DFT results

Pt$_3$CTe in P2/m by r2SCAN+rVV10 => ρ 13.28 g cm⁻³, decomposition energy (negative if stable) 82 meV/atom, E$_{coh}$ 5.78 eV/atom, Fermi-level density of states 0.88 per eV per atom
titanium rhenium oxide (Ti$_2$ReO$_6$) in P2$_1$/c by r2SCAN+U => ρ 6.58 g cm⁻³
vanadium oxide (VO) in Pm$\bar{3}$m by r2SCAN meta-GGA => cell volume per atom 9.9 Å^3/atom; vs measured: VO (Fm-3m): volume 8.57 Å³/atom (diffraction)
SrCoN in Pbcm by GGA-PBEsol => B$_0$ 70 GPa
Ga3Se4 in P-43m by r2SCAN+rVV10 => enthalpy of formation -0.55 eV/atom
ruthenium phosphide (Ru$_2$P) in Fm$\bar{3}$m, (100)-oriented surface by r2SCAN meta-GGA => surface energy σ 1.78 J/m^2
Cu$_4$Mn$_3$FeIn$_8$O$_{20}$ in Pmm2 by r2SCAN meta-GGA => shear modulus of elasticity 47 GPa, modulus of elasticity in tension 128 GPa
vanadium telluride (V$_3$Te$_2$) in I4/mmm by r2SCAN+rVV10 => total magnetic moment per atom 0.17 μB/atom
scandium sulfide (Sc$_2$S$_3$) in Fddd by diffusion Monte Carlo on cohesion (with LDA's fixed nodes) => E$_{coh}$ (DMC) 5.46 eV/atom; vs measured: cohesive energy 5.71 eV per atom (heats of formation)
manganese beryllium boride (Mn$_5$BeB$_2$) in I4/mcm, (001)-oriented surface by r2SCAN meta-GGA => workfunction 4.80 eV
Ag3RuCl6 in P-31c by r2SCAN+rVV10 => cell volume per atom 21.7 Å^3/atom
NaNi3O6 in I41/amd by r2SCAN+U+rVV10 => enthalpy of formation -0.93 eV/atom
LiN2O6Rb in P-42_1m by HSE06 hybrid DFT => theoretical VBM–CBM gap 5.43 eV
C20H2O10N20Se18 in P-1 by r2SCAN+D4 => cell volume per atom 16.3 Å^3/atom
KTlRhMo$_2$O$_3$(PO$_4$)$_3$ in P2$_1$/m by r2SCAN+U => total magnetic moment per atom 0.00 μB/atom
CuHgPCl in P2/m by r2SCAN+rVV10 => enthalpy of formation -0.39 eV/atom
manganese gallium silicide (MnGa$_2$Si$_3$) in P2$_1$/c by r2SCAN meta-GGA => cell volume per atom 14.3 Å^3/atom
BiRhRuO6 in Cc by r2SCAN meta-GGA => maximum local moment m$_{max}$ 1.19 μB, magnetization 0.00 T, absolute value of the spin polarization at E$_F$ 0.00 %, energy of the lowest non-ferromagnetic order relative to the ferromagnetic state -115 meV per magnetic atom
AlSiNSeF$_2$ in Cc by r2SCAN+rVV10 => theoretical VBM–CBM gap 2.41 eV
intermetallic NiPd$_3$Cu$_2$ in P4/mmm by GGA-PBEsol (remark: the magnetic order is undecided) => maximum local moment m$_{max}$ 0.80 μB, magnetization 0.19 T, absolute value of the spin polarization at E$_F$ 57 %, energy of the lowest non-ferromagnetic order relative to the ferromagnetic state 0.0 meV per magnetic atom
intermetallic Ni$_3$Ir$_7$ in C2/m by r2SCAN meta-GGA => ρ 18.96 g cm⁻³, decomposition energy (negative if stable) 70 meV/atom, E$_{coh}$ 6.33 eV/atom, Fermi-level density of states 0.95 per eV per atom
strontium molybdenum oxide (SrMo$_2$O$_5$) in C2/m by r2SCAN meta-GGA => maximum local moment m$_{max}$ 1.23 μB, magnetization 0.00 T, absolute value of the spin polarization at E$_F$ 0.00 %
Heusler Fe$_2$VAl, (210)-oriented surface, treated as non-magnetic by r2SCAN meta-GGA => surface energy σ 3.64 J/m^2
NiCoMnMo$_4$B$_7$N$_7$Se$_2$S$_6$Cl$_6$ in P3 by HSE06 hybrid DFT => theoretical VBM–CBM gap 1.69 eV